Calculated properties

We ran AFQMC on CaSrSeTe [R3m, #160] and found that its cohesive energy is 4.238 eV/atom.
We ran r2SCAN on MgZn₂O₃ [Immm, #71] and found that its calculated smallest direct gap is 1.357 eV. In experiments on MgZn2O3 (alloy, P63mc), the band gap is 3.99 eV (film, optical transmission).
When CsRb2LaI6 [R3] is calculated with HSE06, the formation energy is -1.8 eV/atom.
When La2Hf2O5Se2 [I4/mmm] is calculated with MACE-MPA-0 (machine-learned potential), the elastic constant C44 is 36.15 GPa, the Poisson's ratio (Hill average) is 0.286, the longitudinal speed of sound in a polycrystal is 4.852 km/s, the transverse speed of sound in a polycrystal is 2.657 km/s and the elastic Debye temperature is 331.3 K.